Simulation summary

| crystal | symmetry | system | method | remark | volume [Å³/atom] | experiment |
|---|---|---|---|---|---|---|
| Ag2Al3 | P-3m1 | - | PBEsol | - | 17.5 | - |
| ordered K0.5Na0.5MgP | P4mm | - | PET-MAD-S 1.6 (machine-learned potential) | - | 23.3 | - |
| HfAuZn2 | Fm-3m | - | HSEsol+SOC | - | 15.9 | - |
| HgZnS2 | I-42d | at 4.5 GPa | MACE-MPA-0 (machine-learned potential) | - | 21.8 | - |
| ordered ZrTe2Se0.5S0.5 | Pm | - | HSE06+D3(BJ) | doubtful: the cells may differ in a second way, such as a distortion that only some of them made, so their differences needn't come from the stated change | 24.8 | - |
| Hf2TaSn | Cmcm | - | rev-vdW-DF2 | - | 20.8 | - |
| Ba2CaTa2O8 | R-3m | - | r2SCAN | - | 16.7 | - |
| Ni4LiSb | C2/m | - | MACE-MPA-0 (machine-learned potential) | - | 12.4 | - |
| WHfTiO6 | P312 | - | r2SCAN | - | 11.2 | - |
| ordered InSe0.75S0.25 | R3m | at a pressure of 1 GPa | rVV10 | - | 28.8 | - |
| Ti6Te3Se | Amm2 | - | r2SCAN+D3(BJ) | - | 20.9 | - |
| 3R-AgGaO2 | - | -1% (0001) biaxial strain | PBEsol | - | 11.8 | unstrained AgGaO2 (Pna21): volume = 13.59 Å³/atom (293 K, diffraction) |